DFT results

Fr2WOCl5 (I4mm), +2% biaxial strain in the (001) plane
functional: SG4
remark: doubtful: the average over energy may be far from the value at the Fermi level itself, and can even change the other way
DOS within ~0.2 eV of EF: 0.535 states/eV per atom

Pb2AsI (R-3m)
functional: GGA-PBEsol
DOS within ~0.2 eV of EF: 0.067 states/eV per atom
Voigt–Reuss–Hill shear modulus: 19.93 GPa
isotropic Young's modulus in the Voigt–Reuss–Hill (VRH) scheme: 51.04 GPa
elastic constant C11: 66.70 GPa
elastic constant C12: 22.50 GPa
elastic constant C13: 28.66 GPa

ZrV4Mo (F-43m)
functional: r²SCAN
remark: doubtful: the average over energy may be far from the value at the Fermi level itself, and can even change the other way
DOS within ~0.2 eV of EF: 1.397 states/eV per atom

BaWF6 (Fm-3m), -2% uniaxial strain along [001]
functional: optB88-vdW
remark: doubtful: the average over energy may be far from the value at the Fermi level itself, and can even change the other way
DOS within ~0.2 eV of EF: 1.931 states/eV per atom

BaMnAs (P4/nmm)
functional: vdW-DF-C09
DOS within ~0.2 eV of EF: 0.660 states/eV per atom
spin polarization ratio near the Fermi energy: -39.48 %
largest atomic spin magnetic moment: 2.045 Bohr magnetons

Sc4As3S (Cmmm)
functional: vdW-DF-C09
DOS within ~0.2 eV of EF: 0.240 states/eV per atom

Fe3Si (Fm-3m), -0.8% uniaxial strain along [001]
functional: LDA (VWN)
DOS within ~0.2 eV of EF: 0.922 states/eV per atom
mean Fermi velocity ⟨vF⟩: 2.152 10⁵ m/s
spin polarization ratio near the Fermi energy: 2.41 %
largest atomic spin magnetic moment: 2.491 Bohr magnetons
lab value: unstrained Fe3Si (DO3 ordered, Fm-3m): ordered moment 1.35 μB (for Fe, polarized neutron diffraction)

Heusler Co2MnGa (Fm-3m)
functional: vdW-DF-cx
DOS within ~0.2 eV of EF: 0.584 states/eV per atom
mean Fermi velocity ⟨vF⟩: 1.852 10⁵ m/s
spin polarization ratio near the Fermi energy: 73.30 %
largest atomic spin magnetic moment: 2.694 Bohr magnetons
lab value: ordered moment 3 μB (L21, for Mn)

Pt2Mo-type MoNi2 (Immm)
functional: GGA-PBEsol
DOS within ~0.2 eV of EF: 0.716 states/eV per atom
mean Fermi velocity ⟨vF⟩: 3.846 10⁵ m/s
Voigt–Reuss–Hill shear modulus: 105.3 GPa
isotropic Young's modulus in the Voigt–Reuss–Hill (VRH) scheme: 278.2 GPa
polycrystalline Poisson's ratio ν (Hill average): 0.321
polycrystalline longitudinal sound velocity: 6.343 km/s

NbZr3 (Pmm2)
functional: GGA-PBEsol
DOS within ~0.2 eV of EF: 1.177 states/eV per atom
mean Fermi velocity ⟨vF⟩: 3.450 10⁵ m/s
unscreened plasma energy averaged over polarisation directions: 4.861 eV
ρ0λ averaged over transport directions: 9.513 10⁻¹⁶ Ω m²

LuZrPd2Sb2 (P-3m1)
functional: r²SCAN
DOS within ~0.2 eV of EF: 0.584 states/eV per atom

CsRbZn2Bi2 (P4mm)
functional: optB88-vdW
DOS within ~0.2 eV of EF: 0.148 states/eV per atom